DFT results

Crystal, Space group, Case, Functional, Remark, Result, experimental value
trigonal Zn₁₅Rh, P312, "neutral H at an interstitial site, 48-atom cell, Rh-rich", SevenNet-l3i5 (machine-learned potential), -, E_f 0.82 eV, -
hexagonal Cu₃Pt₂Ba, P6/mmm, -, HSE06, -, atomic volume 18.1 Å³/atom, -
hexagonal OsScGe, P6̄2m, -, HSEsol, -, DOS within ~0.2 eV of EF 0.136 states/eV per atom, -
monoclinic MoSc₅N₆(010), C2/m, 9.3 Å film, r²SCAN+SOC, -, DOS within ~0.2 eV of EF 0.505 states/eV per atom, -
monoclinic Cd₃LiRbO₄(010), Cm, 3.7 Å film, PBEsol, -, surface formation energy 0.49 J/m², -
HfCoPdIn, F-43m, "Cu substituting for Pd, 1 in 8", PBEsol, -, "a-axis lattice constant 6.324 Å; ⟨dNN⟩ (dopant site, 8-fold coordination) 2.702 Å; relative change in mean atomic volume -0.698 %", -
fluorite-type platinum dialuminide, Fm3̄m, "Ga dopant on a Pt site, 1 in 16", r2SCAN, -, "a-axis lattice constant 5.911 Å; ⟨dNN⟩ (dopant site, 8-fold coordination) 2.630 Å; relative change in mean atomic volume 0.341 %", -
gadolinium diboride, -, "(11-20) film, about 8 Å thick, with Sc for the outermost Gd", HISS, -, calculated VBM–CBM gap 0.00 eV, -
Ga4AlP2As3, P1, "neutral Ga vacancy (site 3 of 4), 30-atom cell", LAK, "doubtful: the moment doesn't fit the electron count, so bands are partly filled on this k-mesh", total magnetic moment per cell 1.346 μB; largest on-site spin moment 0.307 μB, -
B2 CuPd, -, "Pt dopant on a Cu site, 1 in 16", r²SCAN+SOC, -, energy of substitution 0.50 eV, -
tetragonal AuPd₂Ca₃, P4/mmm, -, PBEsol, without LO-TO splitting, highest-frequency Γ mode without LO–TO splitting 232 1/cm, -
triclinic CrGe₂F₆, P1̄, "sheet, 1 layer", rVV10, -, conduction band minimum below the vacuum level 2.64 eV, -
tetragonal Cu₂CaGeS₄(100), I4̄2m, 14.5 Å film, r2SCAN, -, surface formation energy 0.72 J/m², -
orthorhombic CdPb₂SeTe₂, Imm2, -, HSE06, -, calculated VBM–CBM gap 0.19 eV, -
orthorhombic InRuZr(110), Cmcm, 8.1 Å film, PET-OMat-S (machine-learned potential), -, surface formation energy 1.43 J/m², -
Co2Al5, P63/mmc, "In substituting for Al (next to 10 Al and 3 Co), 1 in 20", r2SCAN, -, "a-axis lattice constant 7.682 Å; unit cell dimension c 7.532 Å; ⟨dNN⟩ (dopant site, 13-fold coordination) 2.862 Å; relative change in mean atomic volume 1.710 %", -
tetragonal GeP, I4mm, -, HSE06, -, calculated VBM–CBM gap 0.00 eV, GeP (C2/m): band gap 0.9 eV
monoclinic CuNi₄, C2/m, -, PET-OMat-S (machine-learned potential), -, bulk elastic modulus 194 GPa, -
CaTlI3, -, "Hg substituting for Tl in a sheet, 1 in 6", HSE12, doubtful, conduction band minimum below the vacuum level 4.51 eV, -
monoclinic Al₆Co₅Ru, C2/m, -, PBEsol, -, DOS within ~0.4 eV of EF 0.363 states/eV per atom, -
tetragonal Ru₈GeSi₇, P4/mmm, -, HSE06, -, DOS within ~0.4 eV of EF 0.111 states/eV per atom; arithmetic mean of the Voigt and Reuss shear moduli 109.1 GPa; E_Hill 290.7 GPa; C11 424.2 GPa; C12 293.0 GPa; C13 152.0 GPa, -
cubic AuMg₇, Fm3̄m, -, r²SCAN+D3(BJ)-ATM, doubtful, DOS within ~0.4 eV of EF 0.449 states/eV per atom, -
monoclinic Al₂Au₈Mg(100), C2/m, 13.8 Å film, PBEsol, -, WF 4.64 eV, -
trigonal diniobium carbide, P3̄m1, "Sb dopant on a Nb site, 1 in 18", r²SCAN-L, doubtful: it includes the strain energy of another functional's geometry, energy of substitution 3.02 eV, -